DFT results

## cubic CMg₂ in Fm3̄m
HSE results
computed bandgap energy: 1.41 eV

## trigonal ordered CaCd₀.₅Zn₀.₅OS in P3m1
TASK results
directionally averaged hole effective mass (harmonic mean): 0.702 m0

## CdBH5 in C2/c, -1.5% biaxial strain in the (001) plane
DD-PBE0 results
computed E_g^dir: 4.316 eV

## BaLaMn2S5 in P4/mmm, +1.5% biaxial strain in the (001) plane
HSE results
computed bandgap energy: 0.00 eV

## skutterudite EuRu₄Sb₁₂
PET-OMat-S (machine-learned potential) results
formation energy per atom: -0.28 eV/atom

## orthorhombic Re₃TaTi in Fmm2, at 10 GPa
AM05 results
DOS near E_F (about ±0.2 eV): 0.607 states/eV per atom

## trigonal CrF₆InSn in P3
r²SCAN+rVV10 results
remark: doubtful
bulk modulus K: 25 GPa

## La3ScPt4 in P4/mmm
r²SCAN results
remark: doubtful
DOS near E_F (about ±0.2 eV): 0.672 states/eV per atom

## tetragonal Al₄CuIr₃ in I4/mmm, ordered, space group I4/mmm, 50% unlike pairs
SevenNet-l3i5 (machine-learned potential) results
polycrystalline shear wave velocity: 1.639 km s⁻¹
θ_D from the mean sound velocity: 231.6 K

## trigonal Cl₆MgNaSb in P312
MACE-MPA-0+D3(BJ) (machine-learned potential) results
V/N: 25.7 Å3/atom

## monoclinic MnSe₅Ta in P2₁/m, -0.75% [010] uniaxial strain
HSE12s results
remark: not the ground state
net magnetization: 0.53 μ_B/atom

## AgCuNiSn in Pmmm
r²SCAN+rVV10 results
V/N: 14.7 Å3/atom

## Al5P2AsSb2 in I-4m2
mTASK results
remark: doubtful
directionally averaged hole effective mass (harmonic mean): 0.345 m0

## Ba4SrCdN2Bi2 in Cmmm
GGA-PBEsol results
formation energy per atom: -0.77 eV/atom

## tetragonal NiPt₂Ta in I4̄m2
EAM (force field) results
bulk modulus K: 227 GPa

## trigonal GeMg₂S₄ in P3̄m1, constrained to the Mg₂SiS₄ lattice
HSE results
computed E_g^dir: 2.871 eV

## Y2ScAlO6 in C2/m
vdW-DF2 results
electron effective mass m*: 0.93 m0

## spinel CdS₄Y₂ in Fd3̄m
r²SCAN results
electron effective mass m*: 0.26 m0

## AgAuCdSiSe4 in I-4
vdW-DF3-opt1 results
V/N: 25.2 Å3/atom

## monoclinic AgCoLa₂ in P2₁/m
r²SCAN results
minimum first-shell distance around La: 2.610 angstrom
longest La–neighbour distance in the first coordination sphere: 2.976 angstrom

## trigonal ordered TaMoS₃.₅Te₀.₅ in P3m1, +0.5% [11̄00] uniaxial strain
r²SCAN+D3(BJ) results
V/N: 19.6 Å3/atom

## Cu3Au-type Ni₃Sn, -1% isotropic strain within the (001) plane
r²SCAN results
computed bandgap energy: 0.00 eV
observed: unstrained Ni3Sn (P63/mmc): band gap 0 eV (metallic, no gap)

## rhombohedral AlMo₄TiW₂ in R3m, ordered, space group R3m, 50% unlike pairs
PET-OMat-S (machine-learned potential) results
energy difference ΔE with respect to the R3̄m arrangement having 100% dissimilar-atom pairs: 7.454 meV/atom

## orthorhombic ordered Mg₃PdAl₀.₅Ga₀.₅ in Pmm2, -1% [010] uniaxial strain
SevenNet-0 (machine-learned potential) results
remark: doubtful: it relaxed to a cell whose proportions differ from the given one's by over 8%
V/N: 19.4 Å3/atom

## tetragonal AlGaNi₃Ta in P4mm
PET-OMat-S (machine-learned potential) results
formation energy per atom: -0.41 eV/atom

## SrCu2BiF8 in P-1
SevenNet-l3i5 (machine-learned potential) results
G_Hill: 20.78 GPa
polycrystalline Young's modulus (Hill): 54.29 GPa
polycrystalline Poisson's ratio ν (Hill average): 0.306
polycrystalline longitudinal sound velocity: 3.736 km s⁻¹
polycrystalline shear wave velocity: 1.973 km s⁻¹
θ_D from the mean sound velocity: 266.7 K

## monoclinic C₃Ge₃Si₈Sn₂ in Pm, at 4.5 GPa
r²SCAN+rVV10 results
DOS near E_F (about ±0.4 eV): 0.101 states/eV per atom

## monoclinic CdCl₂O₂Sn₂ in C2/m
DFT-LDA results
V/N: 19.4 Å3/atom

## orthorhombic Co₂Cu₂In₃Sn in Pmm2
DFT-LDA results
net magnetization: 0.25 μ_B/atom

## monoclinic Se₄SnZr in P2/m
r²SCAN+rVV10 results
remark: doubtful: it includes the strain energy of another functional's geometry
formation energy per atom: -0.95 eV/atom

## β-SSn in Cmcm, (010) biaxial strain, ε_∥ = +2%, ε_⊥ = 0
r²SCAN results
electron effective mass m*: 0.25 m0
observed: unstrained SSn (Pnma): electron mass 0.45 m_e (density-of-states, approximate)

## tetragonal Lu₂O₅Pb₂ in P4/mmm
r²SCAN results
V/N: 16.2 Å3/atom